DFT results

compound	symmetry	case	method	result	lab value
orthorhombic SrCa2Zr2O7	Cmc2_1, no. 36	compare: mixture	PBEsol against the same mixture	energy in PBEsol above the mixture of its competing phases 24 meV per atom	-
cubic cobalt tetrafluoride	I-43m, no. 217	-	r²SCAN+U	theoretical least direct gap 2.35 eV	-
hexagonal Li4CoNiN2	P6/mmm, no. 191	-	r2SCAN	density 3.34 g/cm³; cohesive energy 3.51 eV/atom; states at Fermi level 0.21 per eV per atom	-
rhombohedral BaPb2WO6	R-3, no. 148	-	HSEsol	formation energy -1.93 eV per atom	-
hexagonal ScAl3C3	P6_3/mmc, no. 194	-	r2SCAN	net magnetic moment 0.00 μB per atom	-
orthorhombic Zr3ON3Br	Cmcm, no. 63	-	r²SCAN+rVV10	formation energy -2.19 eV per atom	-
Ca3Ge	Pnma	-	PBE	volume 32.4 Å³ per atom	-
trigonal cesium antimony chloride	P-3m1, no. 164	-	HSE06	theoretical band gap 2.90 eV	optical gap = 2.96 eV (powder, absorption edge)
Pb2NiMnO6	R3	-	r²SCAN+U	density 8.72 g/cm³; energy above competing phases 91 meV/atom	-
NaLaTiO4	Ama2	-	r2SCAN	volume 14.3 Å³ per atom	-
W3ReB4	Pmm2	-	r2SCAN	density 15.80 g/cm³; energy above competing phases 87 meV/atom; cohesive energy 7.31 eV/atom; states at Fermi level 0.39 per eV per atom	-
trigonal Sr3SCl4	P3m1, no. 156	-	HSE06	theoretical least direct gap 5.30 eV	-